We ran r²SCAN+U on alpha-manganese(II) molybdate (remark: without LO-TO splitting) and found that its ω_max(Γ) is 951 1/cm. In experiments on it, the highest zone-centre phonon is 944 cm⁻¹ (powder, Raman spectroscopy). When CaCuSF (P4/nmm) is calculated with full matrix elements in PBEsol, on HSE06's bands, the mobility of electrons from a full-matrix-element calculation is 84 cm²/(V s). We ran r2SCAN meta-GGA on SrCuScTe3 (Cmcm) and found that its r2SCAN electronic dielectric constant is 9.69. We ran a search for other structures (r²SCAN, from learned potentials' guesses) on MgZnS2 (Pna21) and found that its energy above this phase of the most stable alternative polymorph from a structure search is 4 meV per atom. When Ga2TeS2 (I41md) is calculated with HSE06 hybrid DFT, the calculated E_gap is 3.02 eV. When K2ZnTe2 (Ibam) is calculated with phonons at Γ and the response to a field (r²SCAN), the AMSET input static dielectric constant ε0 is 8.3 and the effective POP energy is 19 meV. When Ni2Mn3O8 (C2/m) is calculated with r²SCAN+U+rVV10, the bulk modulus is 161 GPa. We ran r²SCAN+rVV10 on zincblende zinc monoselenide (F-43m) and found that its ρ is 5.34 g/cm^3 and its cohesive energy is 3.02 eV/atom. Measurements on it find a density of 5.27 g/cm³ (Irtran 4) and a cohesive energy of 2.7 eV per atom (zincblende). When forsterite (dimagnesium silicate) (Pnma) is calculated with r2SCAN meta-GGA, the percentage of the positive CTE contribution offset by negative-Grüneisen modes at 300 K (r2SCAN) is 0.00 %, the r2SCAN full-QHA average linear CTE at 300 K is 9.4 ppm/K and the abs(mean αL(300–1000 K) − 5 × 10⁻⁶/K) by r²SCAN is 6.05 ppm/K. Measurements on Mg2SiO4 (Pnma) find a linear thermal expansion coefficient of 11 10⁻⁶/K (298 to 1273 K). We ran rev-vdW-DF2 on BiInS (C2/m) and found that its magnetic moment is 0.00 Bohr magnetons per atom. When double perovskite tricalcium tellurate is calculated with r2SCAN meta-GGA, the ρ is 4.40 g/cm^3, the decomposition energy ΔEd (compound minus competing phases) is -72 meV per atom and the cohesive energy is 5.17 eV/atom. We ran AMSET without the carriers' screening of phonons (r²SCAN's bands fitted to HSE06's, with spin-orbit coupling) on ZnAlSbTe (Pmn21) (temperature: 600, bands: hse06, carriers: holes, doping: 19) and found that its Seebeck coefficient calculated with AMSET at 600 K and a hole concentration of 10¹⁹ cm⁻³ is 352 μV K⁻¹, its maximum p-type power factor at 600 K from AMSET is 16.4 μW/(cm K²), its maximum p-type power factor along the best axis at 600 K from AMSET is 19.4 μW/(cm K²), its AMSET peak σS² along the most favorable axis divided by σS² along the least favorable axis at equal p-type doping and 600 K is 1.4 and its dimensionless figure of merit at 600 K, optimized over hole concentration, for an assumed phonon thermal conductivity is 0.65. When V3SiC (Cmcm) is calculated with r2SCAN meta-GGA, the modulus of rigidity is 125 GPa and the elastic modulus (E) is 318 GPa. We ran r2SCAN meta-GGA on Ca2FeMoO6 (P21/c) and found that its volume per atom is 11.4 A^3/atom. In experiments on it, the volume is 11.52 Å³/atom (diffraction). We ran r2SCAN meta-GGA on La2CoSn4 (Amm2) and found that its E_f is -0.62 eV/atom. We ran HSE06 hybrid DFT on BiZrRuO6 (P312) and found that its calculated E_gap is 1.49 eV. We ran HSE06 hybrid DFT on Ga2SnO4 (Ama2) and found that its calculated direct band gap is 4.25 eV, its ρ is 5.05 g/cm^3 and its decomposition energy ΔEd (compound minus competing phases) is 51 meV per atom. When MgZnPtO4 (P4122) is calculated with DD-r²SCANH with spin-orbit coupling, the calculated E_gap is 4.06 eV. We ran Boltzmann equation in r²SCAN, with Ca's mass set to 150 on CaZnOS (calcium zinc oxysulfide) (P63mc) (temperature: 300, grain: 20, mass of: Ca, mass: 150.0) and found that its direction-averaged κL (20 nm grains, 300 K, r²SCAN phonon BTE, one element's mass changed) is 2.62 W m-1 K-1. When Ca3IrO6 (R-3) is calculated with r2SCAN meta-GGA, the phonon mean free path at 50% cumulative lattice thermal conductivity at 300 K (BTE, r2SCAN) is 68.3 nm and the 4ph scattering rate Γ_4ph normalised by the total rate for heat-carrying modes at 300 K (BTE with r2SCAN force constants) is 3.0 %. When AgAl8 (P-3m1) (spin-orbit: if heavy) is calculated with r2SCAN meta-GGA, the logarithmic average phonon frequency ω_log is 25.6 meV and the electron–phonon coupling constant times mean square phonon energy (r2SCAN, including any spin–orbit correction) is 290 meV². We ran r2SCAN meta-GGA on YHf4N5 (I4/m) and found that its bulk modulus is 257 GPa. When Ni4InSb (P-6m2) is calculated with r²SCAN+rVV10, the modulus of rigidity is 40 GPa and the elastic modulus (E) is 112 GPa. When the Pd5GeSb (112) surface (P4/mmm) is calculated with r2SCAN meta-GGA, the E_surf is 1.18 J/m². We ran r²SCAN+rVV10 on HgBiAs (Cm) and found that its ρ is 9.63 g/cm^3, its decomposition energy ΔEd (compound minus competing phases) is 95 meV per atom, its cohesive energy is 2.03 eV/atom and its N(EF) is 0.28 per eV per atom. When Ce3Sn7 (Cmmm) is calculated with r2SCAN meta-GGA, the ρ is 7.56 g/cm^3, the decomposition energy ΔEd (compound minus competing phases) is -5 meV per atom, the cohesive energy is 4.10 eV/atom and the N(EF) is 0.58 per eV per atom. We ran r2SCAN meta-GGA on Ho3InN (Pm-3m) (remark: 4f levels left out) and found that its calculated E_gap is 0.00 eV. We ran r2SCAN meta-GGA on Cs3Ag7 (Cmmm) and found that its modulus of rigidity is 12 GPa and its elastic modulus (E) is 32 GPa. We ran Boltzmann equation in r²SCAN+U on CaLaFeTaO6 (Pc) and found that its coherence fraction κC/κL at 300 K (r2SCAN+U, BTE) is 17.72 % and its r2SCAN+U BTE mode-averaged phonon linewidth normalized by frequency at 300 K is 3.05 %. We ran r2SCAN meta-GGA on Ti3OsB4 (Amm2) (remark: the magnetic order is undecided) and found that its magnetic moment is 0.03 Bohr magnetons per atom. When Hf2Fe3Ir (P63/mmc) is calculated with r2SCAN meta-GGA, the largest atomic magnetic moment is 2.43 Bohr magnetons, the μ0M is 0.00 T, the absolute value of the spin polarization at EF is 0.00 % and the energy of the lowest non-ferromagnetic order relative to the ferromagnetic state is -17 meV per magnetic atom. When InTa3O9 (P21/m) (temperature: 300, mass of: In, mass: 45.0) is calculated with Boltzmann equation in r²SCAN, with In's mass set to 45, the wave-like tunneling fraction of the lattice thermal conductivity at 300 K from the Boltzmann transport equation in r2SCAN with the mass of one element altered is 24.45 %, the 4-phonon to total scattering rate ratio τ_4ph⁻¹/τ_tot⁻¹ for heat-carrying modes with one element's mass rescaled (phonon BTE, r2SCAN, 300 K) is 14.2 %, the mean free path above which phonons carry half of the heat at 300 K (Boltzmann transport equation, r²SCAN, altered mass for one element) is 8.0 nm, the lattice thermal conductivity along the a axis at 300 K from the Boltzmann transport equation in r2SCAN with the atomic mass of one element changed is 2.48 W m-1 K-1, the κl,b (300 K, BTE, r2SCAN, mass substitution on one element) is 4.72 W m-1 K-1 and the c-axis lattice thermal conductivity at 300 K from the Boltzmann transport equation in r2SCAN with the atomic mass of one element altered is 2.30 W m-1 K-1.